According to r²SCAN+rVV10, Cs3P7 (Cm) has a formation energy of -0.51 eV per atom.
At the DFT (r2SCAN) level, tetragonal Sr₂CrRuO₆ (#87) shows a formation energy of -2.43 eV per atom.
At the r²SCAN+rVV10 level, rhombohedral Sn₃(PO₄)F₃ (#146) shows a formation energy of -2.21 eV per atom.
According to DFT (r2SCAN), orthorhombic GdNiSn (#62) has a formation energy of -0.65 eV per atom.
According to DFT (r2SCAN), Ga4SiS4 (I-4) has a formation energy of -0.65 eV per atom.
At the r²SCAN+U level, cubic MnMoO₄ (#216) shows a formation energy of -1.98 eV per atom. As measured, MnMoO4 (C2/m) has a formation enthalpy of -284.8 kcal/mol (298 K, solution calorimetry).
According to r²SCAN+U, trigonal Ni₅Mn₇F₂₄ (#149) has a formation energy of -2.65 eV per atom.
At the DFT (r2SCAN) level, cubic Ba₂FeSbO₆ (#225) shows a formation energy of -2.36 eV per atom.
At the DFT (r2SCAN) level, hexagonal Li₂FeC (#191) (NSP calculation) shows a formation energy of 0.52 eV per atom.
At the r²SCAN+D4 level, trigonal Bi₁₁Sb (#156) shows a formation energy of 0.00 eV per atom.
According to r²SCAN+rVV10, GeTe2 (P42/nmc) has a formation energy of 0.01 eV per atom.
At the r²SCAN+U level, trigonal MgSb₂O₆ (#162) shows a formation energy of -1.98 eV per atom. In the lab, MgSb2O6 (P42/mnm) shows a formation enthalpy of -1733 kJ/mol (at 298 K, from the Gibbs energy and entropy).